Simulation summary

1. B2LuRu3 (P6/mmm), +1.5% biaxial strain parallel to (0001): PET-OMat-S (machine-learned potential) volume 13 Å³ per atom; vs experiment: unstrained B2LuRu3 (P6/mmm): volume 12.88 Å³/atom (diffraction)
2. face-centered cubic Pd, -2% biaxial strain parallel to (001): GFN1-xTB (tight binding) volume 16 Å³ per atom; vs experiment: unstrained Pd (Fm-3m): volume 14.75 Å³/atom (diffraction)
3. Mg3Na2P2S (P4/mmm), -2.4% (001) biaxial strain, out-of-plane dimension fixed: PBEsol density of states within about 0.2 eV of the Fermi level 0.186 states/eV per atom, energy relative to the unstrained cell 10.24 meV/atom, mean in-plane stress, positive in tension -3.664 GPa
4. ordered MgS0.5Te0.5 (P3m1), +2% biaxial strain parallel to (11-20): PBE volume 30 Å³ per atom
5. In2N7Sc4Y (Cm): MACE-MPA-0+D3(BJ) (machine-learned potential) formation energy -1.4 eV per atom
6. Mo2Ni (Fm-3m): PET-OMat-S (machine-learned potential) (remark: doubtful: the cell is unstable against strain in DFT) elastic constant C11 213.3 GPa, elastic constant C12 208.6 GPa, elastic constant C44 -53.71 GPa
7. ZrPtSi2 (Pmn21), +2.4% biaxial strain in the (010) plane: PBE density of states within about 0.2 eV of the Fermi level 0.338 states/eV per atom, energy relative to the unstrained cell 12.83 meV/atom, mean in-plane stress, positive in tension 5.153 GPa
8. Al2NP (P3m1), -2% biaxial strain parallel to (0001): PBEsol energy relative to the unstrained cell 8.098 meV/atom, mean in-plane stress, positive in tension -4.573 GPa
9. LiMnSeTe (Cm), +3% [100] uniaxial strain: LAK magnetic moment 0.0 μB per atom
10. Ge3Si3N8 (Pm), +1.5% uniaxial strain along [100]: PBE lattice constant a 7.984 Å, lattice constant b 3.009 Å, lattice constant c 7.886 Å, density 4.202 g/cm³, mean distance to the nearest neighbour 1.774 Å, shortest distance from Si to its first shell of neighbours 1.735 Å
11. I6Rb2W (Fm-3m): PET-OMat-S (machine-learned potential) volume 44 Å³ per atom
12. Br6Ge2Mg (P-3m1), cell parameters taken from CdGe2Br6: vdW-DF theoretical smallest direct gap 2.563 eV
13. In4P3As (Cm), -0.5% biaxial strain in the (010) plane: GFN1-xTB (tight binding) energy relative to the unstrained cell 0.433 meV/atom, mean in-plane stress, positive in tension -0.512 GPa
14. ordered Ge0.5Si0.5O2 (Cmmm), +1.2% [001] uniaxial strain: PBEsol longest distance from Ge to its first shell of neighbours 1.917 Å, mean transverse strain -0.381 %
15. trigonal Se (P3221): HSE06 theoretical smallest direct gap 1.120 eV; vs experiment: smallest direct gap 1.95 eV (at an unstated temperature)
16. Cr2O4Zn (Fd-3m), -2.4% biaxial strain parallel to (001): rigid-ion Morse (force field) (remark: not the ground state) energy relative to the unstrained cell 9.923 meV/atom, mean in-plane stress, positive in tension -6.527 GPa
17. rutile F2Mg, +1% biaxial strain parallel to (001): HSE06@PBE theoretical band gap 9.3 eV; vs experiment: unstrained F2Mg (P42/mnm): optical gap 11.8 eV (single crystal)
18. ordered Hf0.25Ti0.75Si2 (C222): PET-MAD-S 1.6 (machine-learned potential) volume 14 Å³ per atom
19. ordered InSe0.5S0.5, 2D form, both in-plane lattice constants changed by +1.2%: PET-MAD-S 1.6 (machine-learned potential) energy relative to the unstrained cell 2.289 meV/atom, mean in-plane stress, positive in tension 0.877 N/m
20. ordered ZnTe0.25Se0.25S0.5 (Cm): r2SCAN electron effective mass 0.17 electron masses
21. LaNO2Ti (Pmma), 15 GPa: r2SCAN longest distance from O to its first shell of neighbours 2.013 Å, change in volume -6.421 %
22. AgIn (P3m1): MACE-MPA-0 (machine-learned potential) volume 22 Å³ per atom
23. As2In3P (I-4m2): PBE theoretical band gap 0.0 eV; vs experiment: As2In3P (alloy, F-43m): band gap 0.7 eV (0 K, transmission edge and photoluminescence)
24. MoPtSe4 (C2/m): GFN1-xTB (tight binding) (remark: doubtful: it relaxed to a cell whose proportions differ from the given one's by over 8%) volume 20 Å³ per atom
25. InGaAl2P4 (Pm), +2.25% shear strain between [001] and [100]: GFN1-xTB (tight binding) energy relative to the unstrained cell 1.007 meV/atom, shear stress 0.630 GPa
26. Bi2CoFeO6 (R3): MACE-MPA-0 (machine-learned potential) volume 13 Å³ per atom
27. CoNiSi8V2 (R3m), +1% biaxial strain parallel to (0001): PBEsol theoretical band gap 0.0 eV
28. Ga2InO6Sc (R3), +1.5% (0001) biaxial strain, out-of-plane dimension fixed: PBE0 theoretical band gap 4.9 eV
29. HfMoSe3Te (P3m1): SCAN (remark: doubtful: it includes the strain energy of another functional's geometry) formation energy -0.7 eV per atom
30. Co3Fe3Si2 (R3m), -4.5% (0001) biaxial strain, out-of-plane dimension fixed: PBEsol magnetic moment 1.2 μB per atom; vs experiment: unstrained Fe1.5Co1.5Si (alloy, Fm-3m): saturation moment per atom 1.405 μB (1.8 K, SQUID magnetometry)
31. Co3LiO6 (C2/m), +2% (001) biaxial strain, out-of-plane dimension fixed: vdW-DF-C09 largest spin moment on one atom 0.540 μB, energy relative to the unstrained cell 9.850 meV/atom, mean in-plane stress, positive in tension 7.883 GPa
32. ordered Sn0.5Ge0.5S, 2D form, ΔL/L0 = +1.5% along the in-plane direction orthogonal to a shortest lattice vector, other dimensions clamped: PBE electron affinity 3.9 eV